Compound	Space group	System	experimental value	Theory	Mean atomic volume [A^3/atom]
BaSrCl4	R-3m	-	-	GGA-PBEsol	29.5
tetragonal In3NP2	I-4m2	-	-	GGA-PBEsol	21.7
YZrSb	I4/mmm	-	-	GGA-PBEsol	24.3
tetragonal BaMgZn	P4/nmm	-	-	GGA-PBEsol	29.9
rhombohedral HfPSiZr	R3m	-	-	MS-B86bl	19.0
LaPtSiN	P4/nmm	-	-	r²SCAN	16.8
tetragonal InPd7	I4/mmm	+2% uniaxial deformation along [100]	-	HSE06	15.4
orthorhombic S3Sn2Te	Pmn21	-	-	r2SCAN+D3(BJ)	25.9
tetragonal AlCu2Ti	P4/nmm	-	AlCu2Ti (Fm-3m): volume 13.66 Å³/atom (diffraction)	r²SCAN	13.6
Cs2TeCl4I2	I4/mmm	at 1.5 GPa	-	LDA	31.2
tetragonal Al2RhTi	I4/mmm	under 4.5 GPa	-	r²SCAN	14.2
monoclinic SiO2 (silica)	P21/c	(100) in-plane biaxial strain of +1.5%	unstrained SiO2 (P3121): volume 12.62 Å³/atom (diffraction)	Vashishta (force field)	14.3